First-principles data

Crystal  Space group  Case  Theory  Remark  Result  experiment
Ag1 Fr3 Na2 P1 Sb1  R3m  -  DFT (r2SCAN)  -  volume 36.7 Å³ per atom  -
Nb3Cr2Mo3  Immm  on the lattice of Nb3W2Mo3  DFT (r2SCAN)  -  mean distance to the nearest neighbour 2.672 Å; mean distance from the Cr site to its 14 nearest neighbours 2.896 Å  -
F5 K1  I4_1/amd  -  DFT (r2SCAN)  -  lattice constant a 5.576 Å; lattice constant c 11.53 Å; density 2.485 g/cm³; mean distance to the nearest neighbour 1.862 Å  -
Sc1 Zr5  Cm  at a pressure of 2 GPa  hybrid DFT (HSE06)  -  density of states within about 0.2 eV of the Fermi level 0.502 states/eV per atom  -
C4H16Cl6N2Pt  Immm  -  HSE06+BSE  doubtful: the result may have an error that comes from the set-up or the analysis  energy of the lowest bright exciton 2.720 eV  -
TiAg5  P4/mmm  -  hybrid DFT (HSE06)  doubtful: it includes the strain energy of another functional's geometry  formation energy 0.03 eV per atom  -
C2 Pb1 Se1 Zr4  P-6m2  -  vdW-DF3-opt2  -  volume 17.4 Å³ per atom  -
Mn1 Na1 O2  P2/c  ε_[001] = +1.5%, uniaxial  PET-OMat-S (machine-learned potential)  -  volume 11.5 Å³ per atom  unstrained Mn1 Na1 O2 (C2/m): volume = 10.70 Å³/atom (diffraction)